NdSeF (P4/nmm): theory against experiment

Lattice constant a: calculated: PBEsol 3.992 Å | lab: 4.02 Å (PbFCl type)
Lattice constant c: calculated: PBEsol 7.029 Å | lab: 7.05 Å (PbFCl type); 7.12 Å (powder XRD)